We ran LAK on BeTeO4 (space group I-4) and found that its bulk modulus is 25 GPa.

When Ga2NP (space group R3m) (at 12 GPa) is calculated with BLYP, the computed band gap is 0.00 eV.

As measured, unstrained Sr2TiO4 (Ruddlesden-Popper n=1 layered perovskite, tetragonal, I4/mmm) has a band gap of 3.33 eV (powder, UV-Vis diffuse reflectance). We ran GW (G0W0@PBEsol) on K2NiF4-type distrontium titanate (ε_biax = +1.5% in the (100) plane) and found that its computed band gap is 3.93 eV.

As measured, Ti0.5Zr0.5O2 (alloy, Pbcn) has a band gap of 3.65 eV (diffuse reflectance at room temperature). We ran DFT (PBE) on rhombohedral ordered Ti0.5Zr0.5O2 (space group R-3m, #166) and found that its computed smallest direct gap is 1.885 eV.

We ran DFT (PBE) on orthorhombic BiNbO4 (bismuth orthoniobate) (space group Cmmm, #65) and found that its mean electron mass is 0.56 electron masses.

When monoclinic Y2GaN3 (space group Cm, #8) is calculated with DFT (PBEsol), the mean electron mass is 0.27 electron masses.

We ran GW (G0W0@PBE) on In3BN4 (space group P3m1) and found that its computed band gap is 0.50 eV.

When Mo2S3Se (space group P3m1) (+3.6% uniaxial strain along [11-20], other dimensions held) is calculated with PBE+D3(BJ), the mean distance to the nearest neighbour is 2.419 Å, the shortest distance from S to its first shell of neighbours is 2.395 Å and the longest distance from S to its first shell of neighbours is 2.429 Å.

In experiments on Co2B (I4/mcm), the saturation moment per atom is 0.507 μB (printed per 3d atom). When tetragonal Co2B (dicobalt boride) (space group I4/mcm, #140) is calculated with DFT-LDA, the net moment is 0.57 μB per atom.

We ran DFT (PBEsol) on InGaAlP3 (space group P3m1) (remark: doubtful) and found that its static permittivity is 12.4.

We ran r2SCAN meta-GGA on Mg2Cd3Te5 (space group R3m) (-1% uniaxial strain along [0001]) and found that its lattice constant a is 4.627 Å, its lattice constant c is 55.78 Å, its density is 4.931 g/cm³, its mean distance to the nearest neighbour is 2.807 Å, its shortest distance from Cd to its first shell of neighbours is 2.828 Å and its longest distance from Cd to its first shell of neighbours is 2.837 Å.

In experiments on LaCo2Si2 (I4/mmm), the volume is 16.27 Å³/atom (diffraction). When ThCr2Si2-type LaCo2Si2 (space group I4/mmm) is calculated with DFT (PBE), the volume is 16.1 Å³ per atom.

When monoclinic Na6Ni5Ag2O10 (space group Cm, #8) is calculated with PBE+U, the lattice constant a is 8.372 Å, the lattice constant b is 14.07 Å, the lattice constant c is 5.801 Å and the β of the conventional cell is 111.1 °.

We ran DFT (PBEsol) on tetragonal BeFeNi2 (space group P4/mmm, #123) and found that its density of states within about 0.2 eV of the Fermi level is 0.533 states/eV per atom, its spin polarisation near the Fermi level is -22.97 % and its largest spin moment on one atom is 2.607 μB.

When trigonal TaSiC2 (space group P3m1, #156) (ε_biax = +1.5% in the (0001) plane) is calculated with r2SCAN+SOC (remark: doubtful), the density of states within about 0.4 eV of the Fermi level is 0.172 states/eV per atom.

When HfNbN2 (space group P3m1) is calculated with DFT (PBE), the density is 8.837 g/cm³, the mean distance to the nearest neighbour is 2.059 Å, the lattice constant a is 3.320 Å and the lattice constant c is 5.895 Å.

In experiments on NiCl2 (R-3m) at ambient pressure, a = 3.47 Å. In experiments on NiCl2 (hexagonal, R-3m) at ambient pressure, the density is 3.55 g/cm³ (298 K). When CdCl2-type nickelous chloride (space group R-3m, #166) (4.5 GPa) is calculated with PBE+D3(BJ), the lattice constant a is 3.378 Å, the lattice constant c is 15.93 Å, the density is 4.102 g/cm³, the mean distance to the nearest neighbour is 2.348 Å, the shortest distance from Cl to its first shell of neighbours is 2.348 Å and the longest distance from Cl to its first shell of neighbours is 2.348 Å.

When MoS2 (P63/mmc) is measured, the highest zone-centre phonon is 470 cm⁻¹ (300 K, infrared reflectivity). We ran DFT-LDA on 3R-moly disulfide (remark: without LO-TO splitting) and found that its top optical phonon is 471 cm⁻¹.

We ran DFT-LDA on NbW2MoS8 (space group P3m1) (+1.6% biaxial strain in the (0001) plane) (remark: doubtful) and found that its density of states within about 0.4 eV of the Fermi level is 0.190 states/eV per atom.

We ran DFT (PBE) on orthorhombic ErHo2Mn4Sn4 (space group Immm, #71) and found that its lattice constant a is 4.463 Å, its lattice constant b is 7.332 Å and its lattice constant c is 14.54 Å.

In experiments on AlN (P63mc), the shear modulus is 131 GPa and the Young's modulus is 310 GPa (ceramic, 99.8% purity). We ran DFT-LDA on B1 aluminium nitride and found that its shear modulus (Hill average) is 242.8 GPa, its Young's modulus (Hill average) is 559.1 GPa, its elastic constant C11 is 466.8 GPa, its elastic constant C12 is 167.8 GPa and its elastic constant C44 is 336.0 GPa.

When cubic ordered CuI0.25Cl0.75 (space group P-43m, #215) (ε_biax = -1% in the (111) plane) is calculated with r2SCAN meta-GGA, the lowest optical phonon at the zone centre (negative if imaginary) is 35.82 cm⁻¹.

When LaGa2 (space group P6/mmm) (on the lattice of LaCu2) is calculated with DFT (PBEsol), the density of states within about 0.2 eV of the Fermi level is 0.578 states/eV per atom and the mean Fermi velocity is 4.546 10⁵ m/s.

We ran DFT (PBEsol) on hexagonal CsNiCl3 (caesium nickel chloride) (space group P63/mmc, #194) (uniaxially strained by +2.4% along [0001]) and found that its net moment is 0.40 μB per atom.